Simulation summary

compound & space group & case & method & remark & result & experiment \\
\hline
TaOsSb & F-43m & - & r2SCAN meta-GGA & - & lattice thermal conductivity in its best direction at 300 K by the Boltzmann equation in r2SCAN 26.13 W/(m K) & - \\
α-BiB$_{3}$O$_{6}$ & - & - & HSE06 hybrid DFT & - & computed least direct gap 5.80 eV; computed band gap with spin-orbit coupling 4.93 eV; density 4.72 g/cm³; energy above competing phases -3 meV/atom & band gap 4.55 eV (single crystal), density 5.033 g/cm³ (α, single crystal) \\
Pb$_{2}$Sb$_{2}$O$_{7}$ & Ima2 & (011) surface & r2SCAN meta-GGA & may be polar & surface energy 1.0 J/m2 & - \\
rubidium aluminum phosphide RbAlP & C2/m & - & r2SCAN meta-GGA & - & density 3.07 g/cm³; energy above competing phases 58 meV/atom; cohesive energy 3.16 eV/atom & - \\
zirconium tungsten nitride Zr$_{3}$WN$_{6}$ & Cmc2$_{1}$ & - & r2SCAN meta-GGA & - & energy of formation -1.4 eV/atom & - \\
silver mercury indium telluride AgHg$_{2}$InTe$_{4}$ & I$\bar{4}$2m & - & r2SCAN+rVV10 & without scattering by electrons & lattice thermal conductivity along a at 300 K by the Boltzmann equation in r2SCAN 0.70 W/(m K); lattice thermal conductivity along b at 300 K by the Boltzmann equation in r2SCAN 0.70 W/(m K); lattice thermal conductivity along c at 300 K by the Boltzmann equation in r2SCAN 0.60 W/(m K); mean lattice thermal conductivity with one isotope of each element at 300 K by the Boltzmann equation in r2SCAN 0.67 W/(m K); lattice thermal conductivity in its best direction at 300 K by the Boltzmann equation in r2SCAN 0.70 W/(m K) & - \\
Ba5YO6 & C2/m & - & r2SCAN+rVV10 & - & energy of formation -2.9 eV/atom & - \\
barium chromium oxide Ba$_{3}$Cr$_{2}$O$_{8}$ & R$\bar{3}$m & - & r2SCAN meta-GGA & the magnetic order is undecided & largest atomic moment 0.74 μB; magnetisation 0.00 T & - \\